DFT results

Formula, Space group, Case, experiment, Method, Volume [Å³ per atom]
YNiSb2, P4/nmm, -, -, DFT (r2SCAN), 22
Y2Ru3Si, "P63/mmc, No. 194", -, -, DFT (r2SCAN), 17
Fe2(AsO4)Cl, "I41/a, No. 88", -, -, r²SCAN+U, 14
NaSnN, "P63mc, No. 186", -, "volume = 17.44 Å³/atom (220 K, diffraction)", DFT (r2SCAN), 17
KCr2OF5, P4/mmm, -, -, PBE+U, 14
inverse trirutile Mn2TeO6, "P42/mnm, No. 136", -, -, r²SCAN+rVV10, 11
NdPtSi, "I41md, No. 109", -, -, DFT (PBE), 22
CaTa2O4, "Pnnm, No. 58", -, -, DFT (r2SCAN), 12
CePO4, I41/a, -, CePO4 (P21/c): volume = 12.50 Å³/atom (diffraction), r²SCAN+U, 12
KNi2P2, C2/m, -, -, DFT (r2SCAN), 19
Y4PdGa12, "Im-3m, No. 229", -, -, DFT (r2SCAN), 19
CsFeMo2O8, P-3m1, -, -, DFT (r2SCAN), 19
NaCl3, Pnma, -, -, DFT (r2SCAN), 24
NbI3, "C2/m, No. 12", -, -, r²SCAN+rVV10, 36
Tl2TaNb2S6, "R32, No. 155", -, -, rev-vdW-DF2, 22
SrHfGeO5, "C2/c, No. 15", -, -, hybrid DFT (HSE06), 14
Tm2Te3, R-3m, no spin, -, r²SCAN+rVV10, 33
PaPtSi, "P63/mmc, No. 194", -, -, DFT (r2SCAN), 20
layered perovskite Sr2VO4, -, -, volume = 13.22 Å³/atom (diffraction), hybrid DFT (HSE06), 13
CsLi2CoH6, "Cmmm, No. 65", -, -, DFT (PBE), 13
UIrIn, "P-62m, No. 189", -, -, DFT (r2SCAN), 21
ScTiRh2, "I4/mmm, No. 139", -, -, DFT (r2SCAN), 16
Al(OH)3, R3c, -, Al(OH)3 (P21/c): volume = 7.39 Å³/atom (diffraction), r²SCAN+rVV10, 7
CrB2O4, "P21/c, No. 14", -, -, r²SCAN+U, 11